RPBE predicts that the neutral V_Mg defect in orthorhombic RbMgHBr2 (Pmmm) (cell size N_atoms = 30) has a calculated widest gap near the Fermi level of 3.772 eV and a calculated gap between filled and empty levels of 3.772 eV.

PBEsol+D3(BJ) predicts that cubic K2Te (Fm-3m) has a calculated widest gap near the Fermi level of 2.085 eV and a calculated gap between filled and empty levels of 2.085 eV.

HSE06 predicts that the neutral Cd_Sc defect in rhombohedral ScCdAlO4 (R3m) (cell size N_atoms = 28) has a calculated widest gap near the Fermi level of 2.921 eV, a calculated gap between filled and empty levels of 0.218 eV, a net spin moment of the cell of 1 μB and a largest spin moment on one atom of 0.167 μB.

revPBE predicts that HfSiC2 (P3m1) has a calculated widest gap near the Fermi level of 1.084 eV and a calculated gap between filled and empty levels of 1.084 eV.

PBEsol+D3(BJ) gives rhombohedral InAlN2 (R3m) a calculated widest gap near the Fermi level of 0.809 eV and a calculated gap between filled and empty levels of 0.809 eV. Experimentally, Al0.5In0.5N (alloy, wurtzite, P63mc) has an optical gap of 2.56 eV (film, sputtered on sapphire, degenerate n-type 10^20-10^21 cm-3, Burstein-Moss shifted).

PBE0 predicts that monoclinic Mg4ZrTiO8 (C2/m) has a calculated widest gap near the Fermi level of 5.378 eV and a calculated gap between filled and empty levels of 5.378 eV.

HSE06@PBE predicts that the O_F defect in rhombohedral RhF3 (R-3c) (dopant: O, 4.17%) has a calculated widest gap near the Fermi level of 1.909 eV, a calculated gap between filled and empty levels of 1.909 eV, a net spin moment of the cell of 1 μB and a largest spin moment on one atom of 0.266 μB.

PBE predicts that the neutral C_Si defect in tetragonal SnSiC2 (P-4m2) (cell size N_atoms = 32) has a calculated widest gap near the Fermi level of 1.072 eV and a calculated gap between filled and empty levels of 1.072 eV.

HSE03 predicts that rhombohedral InAl5N6 (R3) has a calculated widest gap near the Fermi level of 4.017 eV and a calculated gap between filled and empty levels of 4.017 eV.

HSE06 gives a neutral As-on-In antisite (site 4 of 6) in In6Ga2PAs7 (Pm) (32-atom cell) a calculated widest gap near the Fermi level of 0.411 eV and a calculated gap between filled and empty levels of 0.411 eV.

LAK predicts that the neutral V_N defect (site 2 of 8) in monoclinic SnGeSi4N8 (Pm) (cell size N_atoms = 28) (remark: doubtful) has a calculated widest gap near the Fermi level of 1.735 eV.

PBEsol gives a neutral Li interstitial in Ba2CaWO6 (I4/m) (30-atom cell) a calculated widest gap near the Fermi level of 3.023 eV and a calculated gap between filled and empty levels of 0.000 eV. Experiment gives undoped Ba2CaWO6 (I4/m) an optical gap of 3.6 eV (at room temperature, from the onset of optical absorption).

PBE gives Li substituting for Mg in Mg3NH3 (Pm-3m) (1 in 12) a calculated widest gap near the Fermi level of 3.211 eV and a calculated gap between filled and empty levels of 0.000 eV.

PBE0 gives a neutral O vacancy (next to 2 Ge and 1 Si) in GeSiO4 (Cmmm) (24-atom cell) a calculated widest gap near the Fermi level of 4.033 eV and a calculated gap between filled and empty levels of 4.033 eV.

SCAN predicts that NbFeP (F-43m) has a calculated widest gap near the Fermi level of 0.758 eV and a calculated gap between filled and empty levels of 0.758 eV.

r2SCAN predicts that Ba3SiO5 (I4/mcm) has a calculated widest gap near the Fermi level of 4.009 eV and a calculated gap between filled and empty levels of 4.009 eV.